* Pa3Os2RhP3 (I41md): DFT (r2SCAN) cell volume per atom 18.6 Å³ per atom
* SrOs2B2 (I4/mmm): DFT (r2SCAN) mass per unit volume 9.52 g cm⁻³, cohesive energy Ec 6.39 eV/atom, density of states at the Fermi level 0.638 per eV per atom
* Na2MgIn2S5 (R3m), gap: HSE06, wavelength: 589, thickness: 500: r2SCAN+rVV10 with independent particles and HSE06's gap polarization anisotropy of the absorption onset 0.42 eV, optical absorption coefficient α at 589 nm 0.13 per μm, maximum theoretical power conversion efficiency (PCE) of a solar absorber layer 500 nm thick 4.4 %, high-frequency dielectric constant ε∞ in the independent-particle approximation 5.44
* Na3V3O8 (P-3m1): r2SCAN+U mass per unit volume 3.29 g cm⁻³
* Al3BO6 (P-1): DFT (r2SCAN) calculated band-gap energy 6.50 eV
* zinc-blende LiI: r2SCAN+rVV10 mass per unit volume 3.46 g cm⁻³, energy relative to the most stable decomposition products -943 meV atom⁻¹, cohesive energy Ec 2.90 eV/atom [observed: LiI (Fm-3m): density = 4.06 g/cm³ (298 K), cohesive energy = 2.78 eV per atom]
* PbHfF7 (Pm): DFT (r2SCAN) calculated band-gap energy 1.40 eV
* NaMnCl3 (R-3), element: Mn: PBEsol+U+V (U and V by linear response) DFT+U+V bandgap Eg (PBEsol functional) 4.41 eV
* Sr2PoBr2 (P-3m1): r2SCAN+rVV10 cell volume per atom 35.8 Å³ per atom
* CaPtGe (Pnma): DFT (r2SCAN) cell volume per atom 19.6 Å³ per atom [observed: volume = 19.59 Å³/atom (diffraction)]
* PbNiCo3O8 (C2/m): r2SCAN+U cell volume per atom 11.5 Å³ per atom
* K2MnF6 (Fm-3m): r2SCAN+U current spin polarization P (maximized over direction) 0.0 %, maximum altermagnetic spin splitting 0.00 eV, average altermagnetic spin splitting 0.000 eV
* NiMnTc2O6 (R3): DFT (r2SCAN) magnetic moment per atom 0.10 μB per atom
* Pt5P2 (C2/c): DFT-PBE cell volume per atom 16.4 Å³ per atom
* TbMg9 (R-3m): DFT-PBE modulus of elasticity in shear 13 GPa, modulus of elasticity 35 GPa
* Ni15Al4Sn (P4/mmm): DFT (r2SCAN) mass per unit volume 8.14 g cm⁻³, energy relative to the most stable decomposition products 8 meV atom⁻¹, cohesive energy Ec 4.73 eV/atom, density of states at the Fermi level 0.55 per eV per atom
* Y2NiVO6 (P21/c): DFT (r2SCAN) site magnetic moment (max.) 1.59 μ_B, magnetic polarization J 0.00 T, energy gain of the FM state over the most stable alternative spin configuration -18.2 meV per magnetic atom
* ZnMn2S4 (Fd-3m): DFT (r2SCAN) cell volume per atom 18.5 Å³ per atom
* LaI3 (P21/m): DFT (r2SCAN) magnetic moment per atom 0.00 μB per atom
* Sn2TaO2F5 (P-1): r2SCAN+rVV10 E_f -2.70 eV/atom
* NiRhZnAl (R3m): DFT (r2SCAN) calculated band-gap energy 0.00 eV
* CuZn2GaPo4 (Pmn21): DFT (r2SCAN) E_f -0.20 eV/atom
* β-tin-type InSb (I-4m2): r2SCAN+rVV10 magnetic moment per atom 0.00 μB per atom
* Na4SiO4 (P-1): evGW0 calculated band-gap energy 7.16 eV
* alpha-TeO2 (P41212): DFT-PBE E_f -0.98 eV/atom [observed: formation enthalpy = -77.58 kcal/mol (291 K)]
* Nb3Al2C (P4132): r2SCAN+rVV10 mass per unit volume 6.44 g cm⁻³, energy relative to the most stable decomposition products -24 meV atom⁻¹, cohesive energy Ec 6.48 eV/atom, density of states at the Fermi level 0.29 per eV per atom
* HoCuS2 (Pnma): DFT (r2SCAN) (remark: 4f moments left out) magnetic moment per atom 0.00 μB per atom
* Li2CuF4 (P2/c): DFT (r2SCAN) site magnetic moment (max.) 0.78 μ_B, magnetic polarization J 0.00 T, energy gain of the FM state over the most stable alternative spin configuration -2 meV per magnetic atom
* NaFeS2 (P1): r2SCAN+rVV10 site magnetic moment (max.) 3.52 μ_B, magnetic polarization J 0.00 T, energy gain of the FM state over the most stable alternative spin configuration -373 meV per magnetic atom
* Eu2VI4Br2 (C2/m): DFT-PBE magnetic moment per atom 1.89 μB per atom
* K2Ta3Re3Se6 (P-6): hybrid DFT (HSE06) calculated direct band gap 1.12 eV
* Cs7Co2O6(O2)2 (Fmmm): r2SCAN+U cell volume per atom 23.3 Å³ per atom